With HSEsol, we obtain for Ge1 O4 Sn1 in Cmmm, no. 65 (-1.5% uniaxial strain along [001]) a calculated direct band gap of 2.864 eV. With r²SCAN+D3(BJ)-ATM, we obtain for Al3 As1 P2 in Imm2, no. 44 a softest optical mode frequency at q = 0 (negative if unstable) of 118.5 1/cm, an orientationally averaged electronic relative permittivity εr,∞ of 7.601 and a mean long-wavelength refractive index of 2.757. Calculations on 3R-molybdenum(IV) selenide in R3m, no. 160 with GLLB-SC yield an electron band mass of 0.61 m0. Measurements on MoSe2 (1H monolayer, P63/mmc) find an electron mass of 0.8 m_e (monolayer, temperature dependence of Shubnikov-de Haas oscillation amplitude). Calculations on Al1 As5 Ga4 in R3m, no. 160 (on the lattice of Ga4AlP5) with optB88-vdW yield a directionally averaged hole effective mass (harmonic mean) of 0.143 m0. With PBEsol, we obtain for Al1 As1 Ga1 N1 in Pmm2, no. 25 (-2% uniaxial strain along [001]) a density of states within about 0.2 eV of the Fermi energy of 0.134 states/eV per atom, an E(ε) − E(0) of 1.329 meV per atom and an applied uniaxial stress (σ > 0 for tension) of -1.331 GPa. With PBE, we obtain for Ag1 Au2 Sn3 in P-3m1, no. 164 (remark: doubtful: it includes the strain energy of another functional's geometry) a formation enthalpy of -0.11 eV per atom. With r²SCAN+D4, we obtain for La2 Mg1 O4 in I4/mmm, no. 139 (+1.5% shear strain between [110] and [001]) (remark: doubtful) a directionally averaged hole effective mass (harmonic mean) of 1.742 m0. With PBEsol, we obtain for SnWO5 in Pmn21 an electron band mass of 0.72 m0.